Calculated properties

HSE06@PBE run on SnPSe3 (space group No. 12) finished: computed direct gap Eg,dir = 1.099 eV [lab value: SnPSe3 (Pc): band gap = 2.0 eV (77 K)]
HSE06 run on SrBiO2Cl (space group No. 63), lattice fixed to that of SrBiO2Br finished: computed E_gap = 4.50 eV [lab value: unstrained SrBiO2Cl (Cmcm): band gap = 3.5 eV (powder)]
vdW-DF2 run on K5NaS3 (space group No. 189) finished: ΔEf = -1.27 eV atom⁻¹
PBE run on Rb2FBr (space group P4/mbm), at 8 GPa finished: V/N = 24.0 Å³ per atom
MACE-MPA-0 (machine-learned potential) run on tetragonal diplatinum silicide (remark: doubtful) finished: V/N = 15.6 Å³ per atom [lab value: volume = 15.49 Å³/atom (diffraction)]
r2SCAN run on SrCa2V2O8 (space group No. 166) finished: total magnetic moment per atom = 0.00 μB/atom
PET-OMAD-S (machine-learned potential) run on tantalum phosphide (space group No. 109), [100]–[001] shear strain: +3.38% finished: frequency of the lowest Γ-point optical mode (negative values denote imaginary frequencies) = 134.0 cm^-1
WC run on MgCdTe2 (space group No. 156), under biaxial strain of +1.5% in the (0001) plane finished: hole conductivity effective mass (directional harmonic mean) = 0.262 mₑ
PET-OMat-S (machine-learned potential) run on tetragonal stannous fluoride, under biaxial strain of +2% in the (001) plane, other dimensions fixed finished: energy difference ΔE with respect to the unstrained lattice = 1.298 meV per atom, mean in-plane stress (negative in compression) = 0.499 GPa
PBE+D3(BJ) run on selenium (space group No. 152), under biaxial strain of -2.25% in the (0001) plane finished: V/N = 23.7 Å³ per atom [lab value: unstrained Se (P3121): volume = 26.10 Å³/atom (diffraction)]
rev-vdW-DF2 run on GeSi2C2 (space group No. 44) finished: V/N = 13.6 Å³ per atom
PBE run on alpha-cesium lead bromide, under uniaxial strain of +2.4% in the [110] direction finished: volumetric mass density = 4.413 g/cm³, mean nearest-neighbor separation = 3.242 Å, minimum first-shell coordination distance d_min of Br = 3.001 Å, longest Br bond length in the first coordination shell = 3.016 Å, mean transverse strain ε_trans = -0.869 % [lab value: unstrained CsPbBr3 (orthorhombic, Pnma): density = 4.86 g/cm³]
PBEsol+D3(BJ) run on sodium hydrogen sulfide (space group No. 11) finished: total energy with respect to the Pbcm structure = -1.53 meV per atom
PBEsol run on Hf7V (space group No. 187), under biaxial strain of +1% in the (0001) plane (remark: doubtful) finished: energy difference ΔE with respect to the unstrained lattice = 2.388 meV per atom, mean in-plane stress (negative in compression) = 1.742 GPa
PBE run on SnSiC2 (space group No. 186) finished: frequency of the lowest Γ-point optical mode (negative values denote imaginary frequencies) = 83.70 cm^-1, ε∞ (isotropic average) = 8.455
r2SCAN run on ZrVMo2 (space group No. 10) finished: frequency of the lowest Γ-point optical mode (negative values denote imaginary frequencies) = 135.1 cm^-1
PBE run on CoFe (space group No. 65) (remark: doubtful: it includes the strain energy of another functional's geometry) finished: ΔEf = 0.01 eV atom⁻¹
PW91 run on KMgSb (space group No. 129) finished: ΔEf = -0.66 eV atom⁻¹
LDA run on ScIn2AlO6 (space group No. 8), under biaxial strain of +2% in the (010) plane, other dimensions fixed finished: mean nearest-neighbor separation = 1.989 Å, minimum first-shell coordination distance d_min of Sc = 1.950 Å, longest Sc bond length in the first coordination shell = 2.208 Å
PBE run on zirconium germanate (space group No. 31) finished: hole conductivity effective mass (directional harmonic mean) = 1.866 mₑ
PBEsol run on KSr2AsI2 (space group No. 187) (remark: without LO-TO splitting) finished: highest-frequency Γ mode without LO–TO splitting = 176 cm^-1
PET-OMAD-S (machine-learned potential) run on MgCdHf2O6 (space group No. 146), [0001]–[11-20] shear strain: +2.25% finished: energy difference ΔE with respect to the unstrained lattice = 0.960 meV per atom, shear stress σs = 1.128 GPa
PBEsol run on In2PSb (space group No. 156), under biaxial strain of -1.2% in the (10-10) plane finished: V/N = 29.2 Å³ per atom
GFN1-xTB (tight binding) run on GeSi9 (space group No. 160), under uniaxial strain of +2% in the [1-100] direction finished: hole conductivity effective mass (directional harmonic mean) = 0.296 mₑ